[GW (G0W0 from PBE)] half-Heusler HfNiSi, biaxially strained by -0.75% in the (001) plane: computed band gap = 1.24 eV
[PBEsol] CCsN (space group Amm2, #38): volume = 24.5 Å³/atom
[PBE] CaNi4O8 (space group R-3m, #166), biaxially strained by -3.6% in the (0001) plane (remark: doubtful): density of states within about 0.4 eV of the Fermi level = 0.524 states/eV per atom, spin polarisation near the Fermi level = 49.08 %
[Stillinger-Weber (force field)] Cd2HgSeTe2 (space group P3m1, #156), biaxially strained by +1.5% in the (0001) plane: energy relative to the unstrained cell = 3.680 meV/atom, mean in-plane stress, positive in tension = 1.206 GPa
[LDA] InLi2Pb (space group Fm-3m, #225): bulk modulus = 42 GPa
[PBE+D3(BJ)] AlB7N8 (space group Cmm2), -3% uniaxial strain along [001]: mean electron effective mass = 0.71 m_e
[TPSS] CoIrNiTi (space group Pmmm, #47): net magnetic moment = 0.28 μB/atom
[GFN1-xTB (tight binding)] Pt: volume = 17.3 Å³/atom; vs measured: volume = 15.08 Å³/atom (diffraction)
[PBE] CdF4Pb (space group P4/mmm, #123), uniaxial strain ε = -1.5% along [110]: lattice constant a = 4.006 Å, lattice constant c = 5.846 Å, density = 7.004 g/cm³, mean distance to the nearest neighbour = 2.438 Å, shortest distance from Cd to its first shell of neighbours = 2.416 Å, longest distance from Cd to its first shell of neighbours = 2.416 Å
[PBEsol] Al2GaInN4 (space group P-42m, #111): lattice constant a = 4.562 Å, lattice constant c = 4.546 Å, density = 5.170 g/cm³, mean distance to the nearest neighbour = 1.945 Å, shortest distance from Al to its first shell of neighbours = 1.913 Å, longest distance from Al to its first shell of neighbours = 1.913 Å
[LDA] Au4CoIn2Sn (space group Pmm2, #25): density of states within about 0.2 eV of the Fermi level = 0.838 states/eV per atom, spin polarisation near the Fermi level = -60.62 %, largest spin moment on one atom = 1.674 μB
[CHGNet 0.3.0 (machine-learned potential)] N2NbV (space group P3m1, #156), external pressure of 1.5 GPa (remark: doubtful: it relaxed to a cell whose proportions differ from the given one's by over 8%): volume = 12.0 Å³/atom